Calculated properties

WNbS2Te2 [P3m1] | rVV10 | mean atomic volume: 23 Å³ per atom
cubic perovskite yttrium monoaluminate, at a pressure of 5 GPa | MACE-MPA-0 (machine-learned potential) | mean atomic volume: 10 Å³ per atom; vs expt.: YAlO3 (P63/mmc) at ambient pressure: volume 12.34 Å³/atom (diffraction)
Mg₃Al₂N₄ [C2/c, No. 15], -3% [001] uniaxial strain | PBE | mean atomic volume: 11 Å³ per atom
Cr₂Nb₂C₃Si [P3m1, No. 156], -1% (0001) biaxial strain | PET-OMat-S (machine-learned potential) | mean atomic volume: 11 Å³ per atom
Co3Sn2S2 [R-3m], spins ferromagnetic | vdW-DF-cx | mean atomic volume: 15 Å³ per atom; vs expt.: Co3Sn2S2 (R-3m): volume 15.54 Å³/atom (diffraction)
CuPt-type InGaP₂ | GFN1-xTB (tight binding) | mean atomic volume: 24 Å³ per atom
Sn₅C₇Si₄ [P3m1, No. 156] | PET-OMAD-S (machine-learned potential) | mean atomic volume: 15 Å³ per atom
Sc2YN3 [I4/mmm] | WC | mean atomic volume: 12 Å³ per atom
K₂HF [P4/mmm, No. 123] | PBEsol | mean atomic volume: 20 Å³ per atom
MgZnSn2O6 [R3], +3% biaxial strain in the (11-20) plane | SevenNet-0 (machine-learned potential) | mean atomic volume: 12 Å³ per atom
W₂MoSi₆ [C222, No. 21] | PBEsol | mean atomic volume: 13 Å³ per atom
Cu₂SeTe [P6̄m2, No. 187], +1.6% [0001] uniaxial strain | PBEsol | mean atomic volume: 18 Å³ per atom
BaSeO4 [F-43m], at 5 GPa | PBEsol | mean atomic volume: 17 Å³ per atom; vs expt.: BaSeO4 (Pnma) at ambient pressure: volume 15.65 Å³/atom (diffraction)
CdSiN₂ [R3m, No. 160] | PBE+D4 | mean atomic volume: 12 Å³ per atom
bismuth disulfide [C2/m, No. 12] | PBE+D3(BJ) | mean atomic volume: 23 Å³ per atom
SnSSe [R3m, No. 160] | PBE+D3(BJ) | mean atomic volume: 23 Å³ per atom